DFT results

[rev-vdW-DF2] K₂S₅Sn₂ [C2/c]: theoretical minimum vertical gap between the valence and conduction bands = 1.61 eV
[rVV10] ZnMn₂O₄ (zinc manganese oxide) [I4₁/amd] (remark: without LO-TO splitting): highest Γ-point phonon frequency = 637 1/cm; vs experimental value: highest zone-centre phonon = 679 cm⁻¹ (tetragonal spinel, ceramic, 300 K, micro-Raman scattering)
[optB86b-vdW] xenotime yttrium orthophosphate [I4₁/amd]: theoretical minimum vertical gap between the valence and conduction bands = 6.08 eV; vs experimental value: band gap = 8.1 eV
[PBE0] Lu₅Sn₃ [P6₃/mcm]: volume per atom = 27 Å³/atom
[LAK] andradite garnet Ca₃Fe₂O₁₂Si₃: a-axis lattice constant = 12.119 Å; vs experimental value: a = 12.048 Å (garnet, 298 K, X-ray diffraction)
[DFT (r2SCAN)] rutile TiO2 [P42/mnm]: K_0 = 235 GPa; vs experimental value: bulk modulus = 206 GPa (rutile)
[vdW-DF3-opt2] B2 GaRh: a-axis lattice constant = 3.018 Å; vs experimental value: a = 3.003 Å (diffraction)
[r²SCAN+rVV10] paraelectric CDP: E_form = -2.0 eV atom⁻¹; vs experimental value: formation enthalpy = -374 kcal/mol (298 K)
[rev-vdW-DF2] tetragonal trinickel phosphide: Ni spin magnetic moment m_s = 0.00 μ_B
[DFT (PBEsol)] rock-salt rubidium chloride: a-axis lattice constant = 6.545 Å; vs experimental value: a = 6.54 Å
[B3LYP] rock-salt europium monosulfide: aggregate shear modulus = 34.7 GPa, Young's modulus of a randomly oriented polycrystal = 84.0 GPa, orientation-averaged Poisson's ratio = 0.209, second-order elastic constant C11 = 110 GPa, second-order elastic constant C12 = 17.2 GPa, second-order elastic constant C13 = 17.2 GPa; vs experimental value: C11 = 130 GPa (ultrasonic velocity), C12 = 11 GPa (ultrasonic velocity)
[DFT (PBE)] YB₄ (yttrium tetraboride) [P4/mbm]: a-axis lattice constant = 7.102 Å, unit-cell parameter c = 4.022 Å; vs experimental value: a = 7.086, c = 4.012 Å (tetragonal)
[B3LYP] monoclinic thallium gallium selenide, lattice parameters and atomic positions from r2SCAN+rVV10 (remark: it relaxed far from the starting structure): theoretical minimum vertical gap between the valence and conduction bands = 2.33 eV
[DFT (PBEsol)] Eu₃In₂P₄ [Pnnm]: E_form = -0.9 eV atom⁻¹
[vdW-DF3-opt2] tetragonal barium molybdate(VI): E_form = -2.7 eV atom⁻¹; vs experimental value: formation enthalpy = -1507.5 kJ/mol (298 K)
[r²SCAN0] Se₅Th₂ [Pbcn], using the r²SCAN-relaxed structure: theoretical band gap = 2.0 eV